HgHfS2 (R-3m, #166) by PET-OMAD-S (machine-learned potential) -> volume 25.4 Å³ per atom
Cu3BaO4 (Cmmm, #65), ε_biax = +1% in the (010) plane by DFT-PBEsol -> net magnetic moment 0.06 μB per atom
Li2ZnSnSTe3 (Cm) by HISS -> calculated smallest direct gap 1.605 eV
AgCu3Ba2O4 (C2/m, #12) by hybrid DFT (HSE06) -> volume 17.2 Å³ per atom
AgNa3F3Br (Pm-3m, #221) by WC (remark: doubtful) -> hole mass (harmonic mean over directions) 1.468 m_e
Zn4MgSe3Te2 (R3m, #160) by r2SCAN+rVV10 -> volume 25.5 Å³ per atom
Al5As2Sb3 (R3m), on the lattice of Ga5As2Sb3 by GW (G₀W₀@r2SCAN) -> calculated smallest direct gap 1.430 eV
Al2Ga2As3Sb (C2, #5) by SG4 (remark: without LO-TO splitting) -> highest zone-center phonon frequency 351 cm⁻¹
NbLaBa2O6 (C2/m, #12) by DFT (r2SCAN) -> static dielectric constant 47.5 [measured: static permittivity = 45 (Hakki-Coleman resonator)]
AlMg2NO2 (Cmc21, #36) by DFT (r2SCAN) (remark: doubtful) -> hole mass (harmonic mean over directions) 4.604 m_e
WNbAsP (Imm2, #44) by DFT-PBEsol -> bulk modulus 212 GPa
AuYBa2O6 (Fm-3m, #225) by DFT-PBEsol (remark: doubtful) -> mean electron effective mass 0.48 electron masses